Simulation summary

DFT-HSE06 run on germanium diiodide (P63mc), two-dimensional crystal, 4-layer-thick film finished: ionization energy = 6.20 eV
DFT-PBEsol run on MgCu2In, (110)-oriented slab, roughly 11 Å in thickness, outermost Cu sites occupied by Ag finished: average nearest-neighbor distance = 2.702 angstrom, vertical distance between the top and bottom atoms = 9.462 angstrom, substituent–host nearest-neighbor distance in the film = 2.692 angstrom
DFT-HSE06 run on HgZn2S2Te (Imm2), (100) slab, 4.0 Å thick film finished: theoretical band-gap energy = 2.97 eV
DFT-PBEsol run on SrIrNiZn, (11-20)-oriented slab, roughly 8 Å in thickness, outermost Ir sites occupied by Co finished: WF = 3.73 eV
MACE-MPA-0 (machine-learned potential) run on Sr6MgAg (I4/mmm), (100) slab, 11.4 Å thick film finished: specific surface energy = 0.32 J/m2
DFT (LDA) run on zinc(II) oxide (R3m), (11-20) slab, 8.1 Å thick film finished: electron affinity χ = 4.41 eV [measured: ZnO (P63mc): electron affinity 4.38 eV ((11-20) face)]
DFT-r2SCAN run on ordered Cd0.25Hg0.75S0.5Te0.5 (Amm2) finished: a = 4.430 angstrom, lattice parameter b = 8.852 angstrom, lattice constant c = 12.43 angstrom
rev-vdW-DF2 run on Mg2RhBiO6 (R3), neutral Bi interstitial, 40-atom cell, from the pure elements (remark: doubtful: it includes the strain energy of another functional's geometry) finished: formation energy = 2.94 eV